Simulation summary

PBEsol gives InBiTa$_{2}$O$_{8}$ (space group P$\bar{1}$) (+1.6% equibiaxial strain in (001), other strain components zero) a lowest optical-branch frequency at the BZ center (negative for an imaginary mode) of 46.68 cm⁻¹.
evGW0@PBEsol predicts that HfSn2S5Se (space group Cm) (-4.5% uniaxial strain along [001], other dimensions held) has a calculated E$_{g}$ (direct) of 1.761 eV.
HSE12 predicts that Cu4P (space group I4/m) has an average volume per atom of 12.1 Å³ per atom.
PBEsol gives YCuP (space group P$\bar{6}$m2) an electronic density of states near the Fermi level (within about 0.2 eV) of 0.476 states/eV per atom, a mean Fermi velocity ⟨v$_{F}$⟩ of 4.555 10⁵ m/s, a Voigt–Reuss–Hill shear modulus of 82.55 GPa, a Young's modulus E in the Hill approximation of 201.7 GPa, a c$_{11}$ of 259.5 GPa and a c$_{12}$ of 88.40 GPa.
SOGGA gives Zr2AgCu (space group P4/mmm) a c$_{13}$ of 105.7 GPa, a c$_{33}$ of 185.2 GPa, a c$_{44}$ of 70.99 GPa, a ν$_{H}$ of 0.335, a longitudinal sound speed in the polycrystalline material of 4.657 km/s and a polycrystalline transverse sound velocity of 2.321 km/s.
WC gives ZrTiNb2N4 (space group Pmm2) (remark: doubtful: it includes the strain energy of another functional's geometry) an E$_{form}$ of -1.57 eV/atom.
rVV10 predicts that CuRhF$_{4}$ (space group Cmmm) has an E$_{form}$ of -1.50 eV/atom.
MACE-MPA-0 (machine-learned potential) predicts that YPdZnGa$_{2}$ (space group I$\bar{4}$m2) (remark: without LO-TO splitting) has a highest optical phonon frequency at Γ of 215 cm⁻¹.
PBEsol+D4 gives Hg$_{3}$Ga$_{3}$TeSe$_{2}$I$_{3}$ (space group P31m) a CBM effective mass of 0.11 m_0.
HISS predicts that Sr$_{2}$Si$_{3}$Al$_{5}$ (space group P$\bar{4}$m2) (remark: doubtful) has an electronic density of states near the Fermi level (within about 0.2 eV) of 0.312 states/eV per atom.
r²SCAN gives ZrAu4 (space group I4/m) a lowest optical-branch frequency at the BZ center (negative for an imaginary mode) of 73.40 cm⁻¹.
PBEsol+D3 gives ZnAlAsSe (space group R3m) a CBM effective mass of 0.12 m_0.
PET-MAD-S 1.6 (machine-learned potential) predicts that Ta3W2Mo (space group P3m1) has a Voigt–Reuss–Hill shear modulus of 71.65 GPa, a Young's modulus E in the Hill approximation of 190.1 GPa, a c$_{11}$ of 282.7 GPa, a c$_{12}$ of 139.0 GPa, a c$_{13}$ of 128.4 GPa and a c$_{33}$ of 290.2 GPa.
r²SCAN+SOC gives CaMg$_{2}$Ga$_{2}$N$_{4}$ (space group Cm) an average volume per atom of 12.5 Å³ per atom.
r²SCAN gives ZrTiC (space group P-62m) an E$_{form}$ of -0.42 eV/atom.
r²SCAN+rVV10 predicts that ScCoFeGe$_{2}$ (space group I$\bar{4}$m2) (-0.75% (001) biaxial strain) has an electronic density of states near the Fermi level (within about 0.2 eV) of 0.537 states/eV per atom, a strain energy of 1.462 meV per atom and an average in-plane stress (σ$_{xx}$ + σ$_{yy}$)/2 (tensile > 0) of -1.977 GPa.
r²SCAN predicts that Mg$_{2}$RhIn$_{3}$ (space group R$\bar{3}$m) has an E$_{form}$ of -0.19 eV/atom.
In experiments on Ni2CuSn (Fm-3m), the volume is 13.05 Å³/atom (diffraction). r²SCAN predicts that Ni$_{2}$CuSn (space group P6$_{3}$/mmc) has an average volume per atom of 13.8 Å³ per atom.
HSE06+D3(BJ) gives ScBiO2I2 (space group P4mm) a lowest optical-branch frequency at the BZ center (negative for an imaginary mode) of 34.97 cm⁻¹.
PBEsol+SOC predicts that MgAgCu$_{2}$ (space group P4/mmm) (using the MgRhCu$_{2}$ cell parameters) has a calculated E$_{gap}$ of 0.00 eV.
PET-MAD-S 1.6 (machine-learned potential) gives zinc aluminate spinel (-1.5% (001) biaxial strain) a strain energy of 3.846 meV per atom and an average in-plane stress (σ$_{xx}$ + σ$_{yy}$)/2 (tensile > 0) of -4.425 GPa.
PBEsol gives MAX-phase V$_{2}$GaN an electronic density of states near the Fermi level (within about 0.2 eV) of 0.773 states/eV per atom.
rVV10 gives SrPb$_{3}$O$_{4}$ (space group Pm) a CBM effective mass of 0.30 m_0.
PBEsol predicts that Mg4ZnCdSe6 (space group C2/m) (remark: doubtful) has a static dielectric constant of 28.7.
LDA predicts that MgBeGeSiAs$_{4}$ (space group I$\bar{4}$) has a CBM effective mass of 0.32 m_0.
HSE06 predicts that BaIn$_{4}$Bi$_{2}$ (space group C2/m) has an average volume per atom of 32.0 Å³ per atom.
rVV10 gives HfSn2S4Se2 (space group Cm) an E$_{form}$ of -0.76 eV/atom.
MS-B86bl gives HfTi$_{2}$Te$_{6}$ (space group P$\bar{3}$1m) (remark: doubtful: it includes the strain energy of another functional's geometry) an E$_{form}$ of -0.75 eV/atom.
PBEsol gives Y2AgAuTe (space group P-6m2) (at 1.5 GPa) an electronic density of states near the Fermi level (within about 0.2 eV) of 0.996 states/eV per atom.
SevenNet-l3i5 (machine-learned potential) predicts that NiAsSe (space group Pmn21) (remark: without LO-TO splitting) has a highest optical phonon frequency at Γ of 239 cm⁻¹.
HSE06 gives ZrV$_{3}$C$_{4}$ (space group Pmmm) a lowest optical-branch frequency at the BZ center (negative for an imaginary mode) of -106.8 cm⁻¹.
Experiment gives ZnSe (F-43m) a band gap of 2.7 eV (p-type). HSE06 predicts that zinc-blende ZnSe (space group F$\bar{4}$3m) (uniaxial [110] strain of +1%, laterally clamped) has a calculated E$_{g}$ (direct) of 2.366 eV.